First-principles data

According to PET-OMat-S (machine-learned potential), Zn2InSb2 (P-3m1) has a ΔHf of -0.01 eV atom⁻¹. According to SevenNet-l3i5 (machine-learned potential), LaRhC2 (Amm2) has a frequency of the highest optical mode at Γ in the computed cell of 1422 1/cm. According to PET-OMAD-S (machine-learned potential), Ga2CuRh4Y (P4/mmm) has a mean atomic volume of 14.4 Å3/atom. In the lab, ZnPt3 (Pm-3m) shows a volume of 14.75 Å³/atom (diffraction). According to DFT-r2SCAN, ZnPt3 (Cmmm) has a mean atomic volume of 14.8 Å3/atom. According to DFT-r2SCAN, Ga2Rh3V (P4/mmm) (remark: without LO-TO splitting) has a highest optical phonon frequency at Γ of 295 1/cm. According to rigid-ion Morse (force field), delafossite AlCuO2 (R-3m) has a wavenumber of the lowest-lying optical phonon at the Brillouin zone centre (negative if imaginary) of -82.76 1/cm. According to r2SCAN+SOC, CuTiZr (I4mm) has a ΔHf of -0.12 eV atom⁻¹. At the DFT (LDA) level, ScY2CdN (P4/mmm) shows an average DOS within approximately ±0.2 eV of the Fermi level of 0.776 states/eV per atom. At the DFT-PBEsol level, MnSrGe (P4/nmm) (-1% uniaxial strain along [001]) shows an average Poisson strain of 0.161 %. At the HSE06+D3 level, In2Ca2S5 (P-3m1) (+1.6% biaxial strain in the (0001) plane, other dimensions held) shows a calculated Eg (direct) of 1.569 eV, a strain energy of 4.279 meV atom⁻¹ and a mean in-plane stress σ∥ (positive = tensile) of 1.718 GPa. At the DFT-HSE06 level, In5GaS8 (I-4) (at 6 GPa) shows an average DOS within approximately ±0.4 eV of the Fermi level of 0.109 states/eV per atom. According to r2SCAN+SOC, MnCo2Al (Fm-3m) has an average DOS within approximately ±0.2 eV of the Fermi level of 0.562 states/eV per atom, a largest local spin magnetic moment μ_spin of 2.943 μ_B and a largest absolute orbital contribution to an atom's magnetic moment of 0.012 μ_B. At the DFT-HSE06 level, PbGaNaO4 (I-4) shows a ΔHf of -1.37 eV atom⁻¹. According to DFT-r2SCAN, SnPb3S4 (R-3m) (+1.2% biaxial strain in the (0001) plane) has a lattice constant a of 4.247 Å, a c-axis lattice parameter of 40.62 Å, a density of 6.821 g cm⁻³, a mean nearest-neighbour (NN) spacing of 2.971 Å, a minimum first-shell distance around S of 2.936 Å and a largest S–ligand distance in the first coordination shell of 2.997 Å. At the DFT-r2SCAN level, Au2NaCsF8 (Imm2) (remark: doubtful: it relaxed to a cell whose proportions differ from the given one's by over 8%) shows a ΔHf of -1.87 eV atom⁻¹. At the DFT-HSE06 level, AlLuY2O (P4/mmm) shows a calculated VBM–CBM gap of 0.00 eV. At the MACE-MPA-0 (machine-learned potential) level, Hg2GeSiBi4 (I-4) (remark: without LO-TO splitting) shows a highest optical phonon frequency at Γ of 252 1/cm. At the r2SCANh level, Sn3S5Se (R3) shows a calculated Eg (direct) of 2.276 eV. At the DFT-PBEsol level, ZnHgCdMg2Se5 (Cm) shows a B0 of 52 GPa. At the SevenNet-l3i5 (machine-learned potential) level, CdGa2S3Se (P1) (remark: without LO-TO splitting) shows a highest optical phonon frequency at Γ of 330 1/cm. At the GW (G0W0 from HSE06) level, ZrMgO3 (R-3c) shows a calculated VBM–CBM gap of 6.30 eV. According to DFT-HSE06, ZrRuGa (P-62m) has a mean atomic volume of 16.3 Å3/atom. At the vdW-DF3-opt2 level, Sn3S2Te4 (P3m1) (on the lattice of Zr3S2Te4) shows a calculated VBM–CBM gap of 0.00 eV. At the DFT-r2SCAN level, Co2FeSn (P4/mmm) shows a mean atomic volume of 13.3 Å3/atom.